{"compound": "hexagonal perovskite Ba₃LaRu₂O₉", "method": "PBEsol", "density of states within about 0.4 eV of the Fermi level [states/eV per atom]": 0.379, "spin polarisation near the Fermi level [%]": -50.42, "largest spin moment on one atom [μB]": 0.802, "observed": "ordered moment = 1.4 μB (6-layer polytype, for Ru, 1.6 K, neutron powder diffraction)"}
{"compound": "PuBr₃", "space_group": "No. 63", "method": "LDA+U", "net moment [μB per atom]": 1.25}
{"compound": "Fr₃MnO₄", "space_group": "No. 44", "system": "chlorine on the oxygen site (Cl_O) (6-fold site), 1-in-16 replacement", "method": "PBE0-1/3", "remark": "doubtful: the cell isn't fully relaxed", "calculated widest gap near the Fermi level [eV]": 4.827, "calculated gap between filled and empty levels [eV]": 4.827, "net spin moment of the cell [μB]": 9, "largest spin moment on one atom [μB]": 2.471}
{"compound": "rhombohedral BaTiO₃", "method": "PBEsol", "mean electron mass [electron masses]": 0.96, "observed": "BaTiO3 (phase not stated): electron mass = 10 m_e (smallest effective mass, slightly oxygen-deficient)"}
{"compound": "InSb₄Te₇", "space_group": "No. 164", "system": "neutral tellurium vacancy (V_Te) (site 4 of 4), 36-atom supercell, referenced to the pure elements", "method": "LDA", "remark": "doubtful: it includes the strain energy of another functional's geometry", "defect formation energy [eV]": 1.68}
{"compound": "1T-VS2", "space_group": "P-3m1", "system": "Sn substituting for V, 1 in 9", "method": "rVV10", "density of states within about 0.4 eV of the Fermi level [states/eV per atom]": 0.643, "largest spin moment on one atom [μB]": 0.001, "spin polarisation near the Fermi level [%]": 4.22}
{"compound": "Ni2AgCuAl6", "space_group": "P3m1", "method": "SCAN", "density of states within about 0.4 eV of the Fermi level [states/eV per atom]": 0.202}
{"compound": "In3GaAl2P6", "space_group": "Cm", "system": "neutral P vacancy (site 6 of 6), 36-atom cell", "method": "r2SCAN", "calculated widest gap near the Fermi level [eV]": 0.596, "calculated gap between filled and empty levels [eV]": 0.227}
{"compound": "BaNi₃Ga₂", "space_group": "No. 2", "system": "rubidium on the barium site (Rb_Ba), 1-in-4 replacement", "method": "rev-vdW-DF2", "density of states within about 0.4 eV of the Fermi level [states/eV per atom]": 0.701}
{"compound": "Na₂HgBr₄", "space_group": "No. 65", "system": "neutral mercury-on-sodium antisite defect (Hg_Na), 28-site supercell", "method": "rMS-RPBEl", "calculated widest gap near the Fermi level [eV]": 1.485, "calculated gap between filled and empty levels [eV]": 0.133}
{"compound": "Ba₆Mg₆As₅PH₆", "space_group": "No. 157", "method": "HSE06", "volume [Å³ per atom]": 22.1}
{"compound": "ZrTiSe2Te2", "space_group": "P2/m", "system": "sheet, 3 layers", "method": "TASK", "work function [eV]": 4.97}
{"compound": "WZ InP", "method": "M05-2X", "calculated widest gap near the Fermi level [eV]": 3.832, "calculated gap between filled and empty levels [eV]": 3.832, "observed": "InP (P63mc): band gap = 1.42 eV (nanostructure, 300 K, photoluminescence)"}
{"compound": "BaIn₄Ge₂", "space_group": "No. 136", "system": "silicon on the germanium site (Si_Ge), 1-in-8 replacement", "method": "r2SCAN", "lattice constant a [Å]": 9.135, "lattice constant c [Å]": 4.517, "mean distance from the doped site to its 6 nearest neighbours [Å]": 2.900, "change in volume per atom [%]": -0.515}
{"compound": "VTaO₄", "space_group": "No. 13", "system": "neutral vanadium vacancy (Vac_V), 24-site supercell", "method": "r2SCAN", "mean outward shift of the defect site's first shell of neighbours [Å]": 0.159, "largest shift of a host atom [Å]": 0.250}
{"compound": "CuAlF₆ (112̄0)", "space_group": "No. 148", "system": "7.3 Å thick layer", "method": "HSE06", "calculated band gap [eV]": 1.75}
{"compound": "Ta₄Mn", "space_group": "No. 87", "method": "r2SCAN+rVV10", "density of states within about 0.2 eV of the Fermi level [states/eV per atom]": 0.778}
{"compound": "SrZn₂As₂ (100)", "space_group": "No. 139", "system": "8.0 Å thick layer", "method": "HSE06", "surface energy [J/m²]": 0.74}
{"compound": "CoPtNi3", "space_group": "I4mm", "method": "TM", "density of states within about 0.2 eV of the Fermi level [states/eV per atom]": 1.352, "spin polarisation near the Fermi level [%]": -72.61, "largest spin moment on one atom [μB]": 1.804}
{"compound": "B2 BeCu (110)", "system": "9.4 Å thick layer", "method": "r2SCAN", "surface energy [J/m²]": 1.99}
{"compound": "MgLaSn (100)", "space_group": "No. 139", "system": "4.5 Å thick layer", "method": "PBEsol", "density of states within about 0.2 eV of the Fermi level [states/eV per atom]": 0.829}
{"compound": "Sr2PdGa3", "space_group": "P-6m2", "system": "neutral Pd interstitial, 24-atom cell, from the pure elements", "method": "LDA", "remark": "doubtful: it includes the strain energy of another functional's geometry", "defect formation energy [eV]": 0.04}
{"compound": "Ni₂AgCu₅ (110)", "space_group": "No. 25", "system": "8.3 Å thick layer", "method": "SevenNet-0 (machine-learned potential)", "surface energy [J/m²]": 1.22}
{"compound": "CdAlAsSe (112̄0)", "space_group": "No. 160", "system": "6.2 Å thick layer", "method": "PBEsol+D3", "remark": "doubtful: it includes the strain energy of another functional's geometry", "surface energy [J/m²]": 0.79}